- Al3B5N5P3 (Cm), 2D form, 1L nanosheet: r²SCAN+D3(BJ) calculated E_gap 1.04 eV
- ZnSr2NAs(010) slab (P2_1/m), t_film = 4.0 Å: r2SCAN calculated E_gap 1.16 eV
- Ni3W4 (Cm): HSE06 calculated E_gap 0.00 eV
- Nb2LiKO6 (R3): DD-PBE0 calculated E_gap 4.30 eV
- TaMg2N3(110) slab (C2/c), t_film = 5.0 Å: HSEsol calculated E_gap 2.87 eV
- CuBSe2(010) slab (Pna2_1), t_film = 7.3 Å: N12-SX calculated E_gap 2.50 eV
- Pd4ZrHf2Si4 (Immm): MS1 calculated E_gap 0.00 eV
- β-RbCrCl3 (C2/m), (100) surface, 6.0 Å film: HSE06 (remark: not the ground state) calculated E_gap 3.12 eV
- MgZn2O3 (P-3m1), (11-20) surface, 4.5 Å film: HSE06 calculated E_gap 1.20 eV; vs expt.: MgZn2O3 (alloy, P63mc): band gap = 3.99 eV (film, optical transmission)
- Al5Pd2Ba(010) slab (Immm), t_film = 18.3 Å: r²SCAN+SOC calculated E_gap 0.00 eV
- AlGaZn2Ca (I-4m2): r2SCAN calculated E_gap 0.00 eV
- germanium telluride (R-3m): r²SCAN+rVV10 calculated E_gap 0.00 eV; vs expt.: GeTe (amorphous): optical gap = 0.7 eV (298 K, Tauc gap)